{"formula": "Mn2Al3Si3O11(OH)3", "sg": "P21/m", "xc": "PBE+U", "lattice constant a [Å]": 8.774, "lattice constant b [Å]": 5.828, "lattice constant c [Å]": 9.799, "cell angle β [degrees]": 109.44}
{"formula": "ZrIr", "sg": "Pm-3m", "xc": "revTPSS", "volume [Å³/atom]": 18, "observed": "volume 18.26 Å³/atom (diffraction)"}
{"formula": "corundum-type Mg4O9Ta2", "xc": "r2SCAN+D4", "remark": "without LO-TO splitting", "highest zone-center phonon [cm-1]": 822, "observed": "highest zone-centre phonon 823 cm⁻¹ (powder, 84 K, Raman scattering)"}
{"formula": "cubic Laves phase GdPt2", "xc": "revPBE+D3", "lattice constant a [Å]": 7.593, "observed": "a = 7.635 Å (MgCu2 type, X-ray diffraction)"}